Calculated properties

tetragonal Y2CuO4 (I4/mmm, no. 139), pressurized to 4 GPa / MACE-MPA-0 (machine-learned potential) / average volume per atom 12.4 Å3/atom
cubic KF (Fm-3m, no. 225) / SCAN / average volume per atom 18.6 Å3/atom; vs experiment: volume 19.11 Å³/atom (diffraction)
hexagonal LiBeSb (P6_3mc, no. 186) / PBEsol+D3(BJ) / average volume per atom 15.6 Å3/atom; vs experiment: volume 16.78 Å³/atom (diffraction)
hexagonal CeIrAs (P6_3/mmc, no. 194) / PET-OMat-S (machine-learned potential) / average volume per atom 20.6 Å3/atom
rhombohedral CdZnSi2O6 (R3, no. 146) / PBEsol / average volume per atom 9.8 Å3/atom
rhombohedral Ca2Hg3Ge (R-3m, no. 166) / PBE / average volume per atom 25.3 Å3/atom
trigonal ZnCdSe2 (P3m1, no. 156), under biaxial strain of +3.6% in the (0001) plane / MACE-MPA-0 (machine-learned potential) / average volume per atom 28.2 Å3/atom
tetragonal Hf2Ag (I4/mmm, no. 139) / SevenNet-l3i5 (machine-learned potential) / average volume per atom 20.8 Å3/atom
tetragonal InGaAl2Sb4 (P-4m2, no. 115), uniaxial strain ε = -1% along [110] / PET-OMAD-S+D3(BJ) (machine-learned potential) / average volume per atom 29.1 Å3/atom
hexagonal NiS, under biaxial strain of +2.4% in the (0001) plane / PET-OMat-S (machine-learned potential) / average volume per atom 13.7 Å3/atom; vs experiment: unstrained NiS (P63/mmc): volume 13.71 Å³/atom (300 K, diffraction)
trigonal Ti3Ir3Ge2Si (P3, no. 143) / PBEsol / average volume per atom 14.8 Å3/atom
cubic Ca3CTe (Pm-3m, no. 221) / PET-MAD-S 1.6 (machine-learned potential) / average volume per atom 24.9 Å3/atom
TiAgAl2 (Fm-3m) / PBE / average volume per atom 16.5 Å3/atom
Re3B (Cmcm), -0.8% uniaxial strain along [100] / PET-OMat-S (machine-learned potential) / average volume per atom 12.6 Å3/atom; vs experiment: unstrained Re3B (Cmcm): volume 12.21 Å³/atom (diffraction)
trigonal PtBi2 (P31m, no. 157), under biaxial strain of -4.5% in the (0001) plane / LDA / average volume per atom 24.4 Å3/atom; vs experiment: unstrained PtBi2 (Pa-3): volume 25.09 Å³/atom (diffraction)
YAl3O6 (C2/m), -0.75% biaxial strain in the (001) plane / PBE / average volume per atom 11.6 Å3/atom
orthorhombic InGaAsSb (Pmm2, no. 25), uniaxial strain ε = -2.4% along [100] / PBE / average volume per atom 29.4 Å3/atom
trigonal Ga4TeSe2S (P3m1, no. 156), under biaxial strain of -1.2% in the (0001) plane / RPBE+D3 / average volume per atom 25.7 Å3/atom
CoAl2 (I4/mmm) / PBE / average volume per atom 12.9 Å3/atom
monoclinic CoPd3GeSi3 (Pm, no. 6), pressurized to 4 GPa / PET-MAD-S 1.6 (machine-learned potential) / average volume per atom 13.9 Å3/atom
Ga4Sb3P (P-43m) / PBE+D3(BJ) / average volume per atom 26.5 Å3/atom
beta-H2CdO2, under biaxial strain of +0.5% in the (0001) plane / PBE+D3(BJ) / average volume per atom 10.0 Å3/atom; vs experiment: unstrained H2CdO2 (Cm): volume 9.85 Å³/atom (diffraction)
gray tin (Sn), uniaxial strain ε = +1.5% along [111] / PBEsol / average volume per atom 34.9 Å3/atom; vs experiment: unstrained Sn (Fd-3m): volume 34.19 Å³/atom (diffraction)
tetragonal VIr, under biaxial strain of +1.5% in the (001) plane / revPBE / average volume per atom 14.3 Å3/atom; vs experiment: unstrained VIr (P4/mmm): volume 13.79 Å³/atom (diffraction)